According to MACE-MPA-0 (machine-learned potential), Al substituting for Si in ThSiS (space group I4/mmm) (1 in 10) has a ΔE_sub of 0.64 eV. According to GGA-PBE, C15 HfZn₂ (space group Fd3̄m) (remark: doubtful) has a density of states N(E) averaged over approximately EF ± 0.4 eV of 0.902 states/eV per atom. According to GGA-PBE, CoPtNi (space group P3m1) has a heat of formation of 0.00 eV atom⁻¹. At the LDA level, TiMn₂B₆ (titanium manganese boride) (space group R3̄m) (remark: doubtful: it includes the strain energy of another functional's geometry) shows a heat of formation of -0.51 eV atom⁻¹. According to GGA-PBEsol, a neutral vacancy on the magnesium sublattice (V_Mg) (site 1 of 2) in Mg₅ZnO₆ (magnesium zinc oxide) (space group P31m) (36-atom cell) (remark: doubtful: the cell isn't fully relaxed) has a net spin magnetisation per cell of 1.324 μB and a highest spin moment of any atom of 0.303 μB. According to GGA-PBE, a carbon dopant on a nitrogen site (C_N) (site 3 of 4) in In₅AlN₆ (indium aluminum nitride) (space group R3) (1 in 12) has a cell parameter a of 6.057 angstrom, a lattice parameter c of 17.18 angstrom, a mean dopant–neighbour distance over the 4 closest atoms of 2.157 angstrom and a lattice volume change on a per-atom basis of 0.921 %. At the GGA-PBE level, a neutral vacancy on the gallium sublattice (V_Ga) (site 1 of 5) in Ga₅AlN₄P₂ (space group P3m1) (36-atom cell) shows a density of states N(E) averaged over approximately EF ± 0.4 eV of 0.095 states/eV per atom. According to PET-MAD-S 1.6 (machine-learned potential), Sn₄Te₃Se (space group Pm3̄m) has a Hill shear modulus of 21.22 GPa, an E_VRH of 54.18 GPa, a Poisson's ratio (Voigt–Reuss–Hill average) of 0.276, a vL (polycrystal) of 3.328 km s⁻¹, an aggregate shear-wave velocity VS of 1.850 km s⁻¹ and a θD from elastic constants of 194.5 K. At the revPBE level, a cadmium dopant on an indium site (Cd_In) (next to 2 N) in In₄NSb₃ (space group P4̄m2) (25% Cd) shows a density of states N(E) averaged over approximately EF ± 0.4 eV of 0.257 states/eV per atom. At the r²SCAN level, a neutral iridium antisite on the vanadium site (Ir_V) in Cu3Au-type VIr₃ (32-atom cell) shows a density of states N(E) averaged over approximately EF ± 0.4 eV of 0.674 states/eV per atom. According to GGA-PBE, Na₃LiCl₄ (sodium lithium chloride) (space group P4̄3m) has a cell volume per atom of 27.8 Å³/atom. At the GGA-PBE level, the (112̄0) surface of PdTeSe (space group P3m1) (9.8 Å film) shows a density of states N(E) averaged over approximately EF ± 0.2 eV of 0.302 states/eV per atom. According to PET-OMat-S (machine-learned potential), Cd₂MgZnSe₄ (cadmium magnesium zinc selenide) (space group Pm) has a cell volume per atom of 27.5 Å³/atom. At the PET-OMat-S+D3(BJ) (machine-learned potential) level, a free-standing 2D crystal of SnPtS₄ (tin platinum sulfide) (space group C2/m) (1 layer) shows a heat of formation of -0.43 eV atom⁻¹. At the GGA-PBEsol level, a neutral Ru interstitial in hcp Ru (space group P63/mmc) (36-atom cell) shows a largest displacement of a host atom of 0.365 angstrom. According to GGA-PBE, intermetallic Fe₃Pt₃Pd₂Ni₄ (space group Pmm2) has a density of states N(E) averaged over approximately EF ± 0.4 eV of 0.972 states/eV per atom, a spin polarisation in the vicinity of the Fermi level of -52.10 % and a highest spin moment of any atom of 3.155 μB. According to WC, a tin dopant on a thallium site (Sn_Tl) in LiTlGe (lithium thallium germanide) (space group P6₃mc) (25% Sn) has a density of states N(E) averaged over approximately EF ± 0.4 eV of 0.291 states/eV per atom. At the GGA-PBE level, a niobium dopant on a tantalum site (Nb_Ta) in Ta₂VC₃ (tantalum vanadium carbide) (space group I4/mmm) (25% Nb) shows a cell parameter a of 3.110 angstrom, a lattice parameter c of 13.21 angstrom, a mean dopant–neighbour distance over the 6 closest atoms of 2.209 angstrom and a lattice volume change on a per-atom basis of -0.026 %. At the GGA-PBEsol level, B substituting for Si in Cu2HgSiSe4 (space group I-4) (1 in 4) shows a ΔE_sub of 1.16 eV. At the PBEsol+D3(BJ) level, a sheet of BeCl2 (space group P-3m1) (1 layer) shows a computed lowest direct bandgap of 6.259 eV. According to GGA-PBE, Ag substituting for Ni (site 2 of 3) in Pt4Ni3 (space group Cm) (16.7% Ag) has a density of states N(E) averaged over approximately EF ± 0.4 eV of 1.361 states/eV per atom, a spin polarisation in the vicinity of the Fermi level of -37.21 %, a net spin magnetisation per cell of 5.063 μB and a highest spin moment of any atom of 0.723 μB. According to LDA, a carbon dopant on a nitrogen site (C_N) (site 2 of 6) in ScAlN₂ (scandium aluminum nitride) (space group P3m1) (1 in 18) has a net spin magnetisation per cell of 1 μB and a highest spin moment of any atom of 0.638 μB. According to r²SCAN, a neutral hydrogen interstitial defect (Hᵢ) in face-centered cubic Pt (27-atom cell, from the pure elements) has an energy of formation of 0.72 eV. As measured, Si (Fd-3m) has a volume of 20.02 Å³/atom (298 K, diffraction). According to GGA-PBE, diamond cubic Si has a cell volume per atom of 20.4 Å³/atom.